Computed values

Calculations on CoNiW2P4 [P-3m1] (at 1.5 GPa) with PET-OMat-S (machine-learned potential) yield a cell volume per atom of 13.3 Å3/atom.
With r2SCAN+rVV10+SOC, we obtain for Li4UO5 [I4/m] a cell volume per atom of 9.8 Å3/atom.
With rev-vdW-DF2, we obtain for orthorhombic FeCoPBr [Pmm2, #25] a cell volume per atom of 17.2 Å3/atom.
With EAM (force field), we obtain for tetragonal FePt₃Pd₁₂ [P4/mmm, #123] (at 5 GPa) a cell volume per atom of 14.2 Å3/atom.
With MEAM (force field), we obtain for tetragonal Mn₃CoNi₄ [P4/mmm, #123] ((001) plane strained biaxially by +1.5%) a cell volume per atom of 11.6 Å3/atom.
With PET-OMAD-S (machine-learned potential), we obtain for HfAu4 [I4/m] a cell volume per atom of 17.3 Å3/atom.
Calculations on orthorhombic HfTi₂Pt₄Sb₄ [Aem2, #39] with DFT (PBEsol) (remark: doubtful: it relaxed to a cell whose proportions differ from the given one's by over 8%) yield a cell volume per atom of 21.5 Å3/atom.
With MACE-MPA-0 (machine-learned potential), we obtain for ZrPd2RuSi4 [Pm] a cell volume per atom of 15.5 Å3/atom.
Measurements on TiS3 (P21/m) find a volume of 18.12 Å³/atom (293 K, diffraction). With SCAN+rVV10, we obtain for TiS3 [P21/m] a cell volume per atom of 18.5 Å3/atom.
Calculations on rhombohedral PbCd₃S₃Se [R3m, #160] (at 6 GPa) with r2SCAN meta-GGA yield a cell volume per atom of 25.9 Å3/atom.
In the lab, unstrained PuNi5 (P6/mmm) shows a volume of 13.62 Å³/atom (diffraction). With r2SCAN meta-GGA, we obtain for hexagonal PuNi₅ [P6/mmm, #191] ((0001) plane strained biaxially by +1%) (remark: doubtful) a cell volume per atom of 13.5 Å3/atom.
When Ag3AsO4 (P-43n) at ambient pressure is measured, the volume is 14.31 Å³/atom (diffraction). Calculations on cubic Ag₃AsO₄ [P-43n, #218] (at 2 GPa) with r2SCAN meta-GGA yield a cell volume per atom of 14.2 Å3/atom.
Calculations on Lu2FeO4 [I4/mmm] with rMS-RPBEl (remark: doubtful: the cells may be in different spin or electronic states, so their differences needn't come from the stated change) yield a cell volume per atom of 11.7 Å3/atom.
Measurements on C18H18Br2N2O2 (P-1) at ambient pressure find a volume of 10.70 Å³/atom (296 K, diffraction). Calculations on triclinic C₁₈H₁₈Br₂N₂O₂ [P-1, #2] (at 1 GPa) with r2SCAN+D3(BJ) yield a cell volume per atom of 9.4 Å3/atom.
In the lab, Fe3Si (Fm-3m) shows a volume of 11.24 Å³/atom (diffraction). With DFT (PBEsol), we obtain for Fe3Si [Fm-3m] (no spin) a cell volume per atom of 10.4 Å3/atom.
With DFT (PBEsol), we obtain for monoclinic Sc₄SiS₄ [Cc, #9] a cell volume per atom of 18.8 Å3/atom.
Calculations on MnNF [Pmn21] with r2SCAN meta-GGA yield a cell volume per atom of 10.0 Å3/atom.
With r2SCAN+D3(BJ), we obtain for triclinic C₁₀H₆O₂ [P-1, #2] a cell volume per atom of 9.7 Å3/atom.
When Pd3Pb (Pm-3m) is measured, the volume is 16.16 Å³/atom (diffraction). Calculations on Cu3Au-type Pd₃Pb with DFT (PBEsol) yield a cell volume per atom of 16.5 Å3/atom.
In experiments on NaCrSe2 (R-3m) at ambient pressure, the volume is 20.34 Å³/atom (4 K, diffraction). Calculations on trigonal NaCrSe₂ [P-3m1, #164] (at 4.5 GPa) with r2SCAN meta-GGA yield a cell volume per atom of 19.4 Å3/atom.
Calculations on Ba4Mg3Cd [P4/mmm] with r2SCAN+SOC yield a cell volume per atom of 40.8 Å3/atom.
With SevenNet-l3i5+D3(BJ) (machine-learned potential), we obtain for Au2GeSe3 [Cmc21] (+1.5% biaxial strain in the (100) plane) a cell volume per atom of 24.4 Å3/atom.
With DFT (PBEsol), we obtain for tetragonal ZrMoSi [I4/mmm, #139] a cell volume per atom of 16.8 Å3/atom.
With SCAN+rVV10, we obtain for TaPd2Ni [I4/mmm] a cell volume per atom of 13.9 Å3/atom.